Calculated properties

Compound & Symmetry & Method & Remark & Result & experimental value \\
\hline
tetragonal CsAlCl$_4$ & No. 82 & r2SCAN+rVV10 & - & cell volume per atom 29 Å3/atom & CsAlCl4 (Pnma): volume = 32.35 Å³/atom (diffraction) \\
triclinic Na$_5$B$_3$O$_6$(C$_2$O$_4$) & No. 2 & DD-r2SCANH & - & calculated VBM–CBM gap 8.6 eV & - \\
tetragonal Co$_3$NiH$_2$ & No. 123 & r2SCAN+rVV10 & - & volumetric mass density 8.47 g/cm³; decomposition energy (negative if stable) 85 meV/atom; cohesive energy 4.02 eV atom⁻¹; N(E$_F$) 0.57 per eV per atom & - \\
monoclinic VCl$_2$·2H$_2$O & No. 12 & GGA-PBE & - & magnetization M 0.0 μB per atom & - \\
cubic LuOF & No. 216 & DD-r2SCANH with spin-orbit coupling & - & DD-r2SCANH minimum direct gap minus fundamental gap 0.25 eV & - \\
Fe2SeS3 & P21 & the RPA on the volume (on PBEsol's orbitals) & - & V$_0$ (RPA) 13.90 Å3/atom & - \\
orthorhombic RbPt$_2$ & No. 65 & r²SCAN & - & volumetric mass density 10.87 g/cm³; N(E$_F$) 0.342 per eV per atom & - \\
orthorhombic KCuThSe$_3$ & No. 63 & rev-vdW-DF2 & - & cell volume per atom 27 Å3/atom & - \\
Mn3Ti3O8 & C2/m & r2SCAN+U & the magnetic order is undecided & magnetization M 0.2 μB per atom & - \\
Rb2PtAs2 & P21/c & r²SCAN & - & volumetric mass density 4.32 g/cm³; cohesive energy 3.07 eV atom⁻¹; N(E$_F$) 0.525 per eV per atom & - \\
tetragonal Gd$_2$IrAu$_3$Ga$_4$ & No. 99 & r²SCAN & - & formation energy -0.7 eV atom⁻¹ & - \\
monoclinic BaMoRe$_2$As$_3$ & No. 6 & GGA-PBE & - & volumetric mass density 8.71 g/cm³; decomposition energy (negative if stable) -42 meV/atom; cohesive energy 5.16 eV atom⁻¹; N(E$_F$) 0.10 per eV per atom & - \\